La2Se3S (Imm2) | HSE06 hybrid DFT | volume: 28.9 Å³ per atom
Sc4P3Se (Pm-3m) | MS2 | volume: 19.1 Å³ per atom
Zr-Ti-Au-Ag compound Zr3Ti5Au2Ag2 (Imm2) | r2SCAN meta-GGA | volume: 18.7 Å³ per atom
PtTe5 (Cmmm) | r2SCAN meta-GGA | volume: 31.5 Å³ per atom
L12 Pt3Al | EAM (force field) | volume: 15.0 Å³ per atom
CsBF4 (Pnma) | r2SCAN meta-GGA | volume: 17.7 Å³ per atom; vs experimental value: volume 18.14 Å³/atom (diffraction)
Ag-Ni-Rh-Au compound Ag6Ni2RhAu3 (Cmmm) | DFT (PBEsol) | volume: 15.4 Å³ per atom
Mg2WTeO8 (P2) | DFT (PBEsol) | volume: 11.0 Å³ per atom
B2 CsAu | MS2 | volume: 38.7 Å³ per atom; vs experimental value: volume 38.60 Å³/atom (293 K, diffraction)
strontium zinc silicide (SrZnSi) (P-6m2) | HSE06 hybrid DFT | volume: 24.3 Å³ per atom
lanthanum tungsten nitride (LaWN2) (C2/m) | PET-OMAD-S (machine-learned potential) | volume: 14.5 Å³ per atom
mercury selenide (HgSe) (Pnma) | HSE06+D3 | volume: 29.1 Å³ per atom; vs experimental value: HgSe (F-43m): volume 27.98 Å³/atom (diffraction)
Hf-Pd-Ag-Al compound HfPdAgAl (F-43m) | MS-PBEl | volume: 16.8 Å³ per atom
Ca2LaYGa4Si4 (C2/m) | HISS | volume: 21.5 Å³ per atom
Zr2AgZn6 (P6/mmm) | DFT (PBEsol) | volume: 16.0 Å³ per atom
Sr-Pd-In-Ga compound SrPdIn3Ga (Cm) | DFT (PBEsol) | volume: 22.8 Å³ per atom
manganese chromium tantalum oxide (MnCr2TaO8) (Cmmm) | r2SCAN meta-GGA (remark: not the ground state) | volume: 10.1 Å³ per atom
cesium bromide (CsBr3) (Pnma) | DFT (PBEsol) | volume: 38.5 Å³ per atom
strontium thallium sulfide (SrTl2S2) (R-3m) | rVV10 | volume: 29.9 Å³ per atom
rubidium copper tantalum selenide (Rb2CuTaSe4) (Fddd) | PET-OMat-S+D3(BJ) (machine-learned potential) | volume: 29.8 Å³ per atom; vs experimental value: volume 31.01 Å³/atom (diffraction)
Hg3S2Se (P3m1) | r²SCAN+D4 | volume: 26.9 Å³ per atom
cadmium indium tin arsenide (CdIn2SnAs4) (I-42m) | PET-OMat-S (machine-learned potential) | volume: 29.6 Å³ per atom
Al7P4Sb3 (R3) | vdW-DF2 | volume: 25.6 Å³ per atom
Zr-V-Co-Cu compound Zr2VCo2Cu (C2/m) | HSE12s | volume: 14.5 Å³ per atom
SbTaO4 (Cmc2_1) | r2SCAN meta-GGA | volume: 13.8 Å³ per atom; vs experimental value: SbTaO4 (Pnna): volume 13.37 Å³/atom (diffraction)
CaPb2SnTeS3 (Pm) | r2SCAN meta-GGA | volume: 27.9 Å³ per atom
Ba-Ir-Sn compound BaIr2Sn2 (I4/mmm) | PET-OMAD-S (machine-learned potential) | volume: 23.2 Å³ per atom
Cd2Hg4Se3S3 (P1) | DFT (PBEsol) | volume: 26.9 Å³ per atom
BaRuPF (P4/nmm) | PET-MAD-S 1.6 (machine-learned potential) | volume: 19.6 Å³ per atom
CaSbF6 (R-3) | DFT (PBEsol) | volume: 19.4 Å³ per atom
Sc2Ge2Se5 (Cm) | r2SCAN meta-GGA | volume: 23.9 Å³ per atom
Nb-Ru-Rh-Al compound Nb4RuRhAl6 (P-3m1) | DFT-LDA | volume: 15.0 Å³ per atom